Simulation summary

- Cu₂LiKBr₄ (#23): r2SCAN (remark: without LO-TO splitting) highest optical phonon frequency at Γ 303 cm-1
- W₂Se₅O (#139): PBEsol calculated band gap 0.00 eV
- Ba2Cd2Au4ZnCu (C222): PET-MAD-S 1.6 (machine-learned potential) ΔHf -0.48 eV per atom
- Al₈HfY₃ (#156): AM05 (remark: doubtful: it includes the strain energy of another functional's geometry) ΔHf -0.49 eV per atom
- GaPtMg₂Sr (#107): HSE06 (remark: doubtful: it includes the strain energy of another functional's geometry) ΔHf -0.60 eV per atom
- AlIn₃N₂P₂ (#38): PET-OMAD-S (machine-learned potential) ΔHf -0.14 eV per atom
- Hg₄S₃Se (#8): HISS calculated smallest direct gap 0.569 eV
- BeHgZnS3 (Imm2): r2SCAN calculated density 5.249 g/cm³, mean NN distance 2.278 angstrom, unit-cell parameter a 3.738 angstrom, cell parameter along the b axis 3.748 angstrom, unit-cell parameter c 16.76 angstrom, average nearest-neighbor distance at the 4-coordinate S site 2.344 angstrom
- Au2CdGeSe2S2 (P1): rev-vdW-DF2 orientationally averaged effective hole mass (harmonic average) 0.671 m_0
- Pd2Ni4AgAuSn4 (Immm): WC electronic density of states near the Fermi level (within about 0.4 eV) 0.553 states/eV per atom
- InCuAg₂ (#123): PBEsol electronic density of states near the Fermi level (within about 0.2 eV) 0.288 states/eV per atom, average electron speed at the Fermi level 11.51 10⁵ m/s, arithmetic mean of the Voigt and Reuss shear moduli 26.43 GPa, VRH Young's modulus 73.49 GPa, elastic stiffness coefficient c11 130.2 GPa, elastic stiffness coefficient c12 120.3 GPa
- LaBi2O4Br (P4/mmm): PBE0-1/3+SOC calculated smallest direct gap 3.925 eV
- cubic antiperovskite Ca₃GeO: r2SCANh V/N 20.8 Å³/atom; vs measured: volume = 21.14 Å³/atom (diffraction)
- Sn5Ge2Si3 (R3m), at 3 GPa: PBEsol V/N 26.2 Å³/atom
- GaSc₆YN₈ (#65): r2SCAN V/N 11.6 Å³/atom
- Ca₆SeTe₃S₂ (#5): r2SCAN V/N 28.2 Å³/atom
- Ag3WO3F3 (R3): Hartree-Fock (remark: doubtful: it relaxed to a cell whose proportions differ from the given one's by over 8%) V/N 16.2 Å³/atom
- CoPt8 (I4/mmm), at 10 GPa: MEAM (force field) V/N 14.3 Å³/atom
- PbCoRuO₆ (#149), at 8 GPa: HSEsol net magnetic moment μ 0.33 μB per atom
- WMoRuNi (Pmmm): PBEsol electronic density of states near the Fermi level (within about 0.2 eV) 0.588 states/eV per atom, average electron speed at the Fermi level 4.978 10⁵ m/s, arithmetic mean of the Voigt and Reuss shear moduli 133.0 GPa, VRH Young's modulus 347.2 GPa, intraband plasma frequency ωp (isotropic average) 6.065 eV, direction-averaged resistivity scaling figure of merit (ρ0λ) 8.020 10⁻¹⁶ Ω m²
- Zn₂BeHgS₂Se₂ (#3): MGGAC calculated smallest direct gap 2.220 eV
- N2H8AtCl (F-43m), at 6 GPa: PBEsol lowest zone-centre optic mode frequency (negative when imaginary) 113.1 cm-1, orientationally averaged electronic relative permittivity εr,∞ 3.793, mean long-wavelength refractive index 1.948, birefringence Δn (ne − no) 0.000
- SnAuAg (#216): GAM electronic density of states near the Fermi level (within about 0.2 eV) 0.416 states/eV per atom, average electron speed at the Fermi level 9.711 10⁵ m/s, intraband plasma frequency ωp (isotropic average) 6.471 eV, direction-averaged resistivity scaling figure of merit (ρ0λ) 11.78 10⁻¹⁶ Ω m²
- FePb2 (P42/mnm): HSE06 (remark: not the ground state; doubtful: the cell isn't fully relaxed) electronic density of states near the Fermi level (within about 0.2 eV) 0.464 states/eV per atom, spin polarization P close to the Fermi level -29.68 %, maximum site-projected spin moment 3.264 Bohr magnetons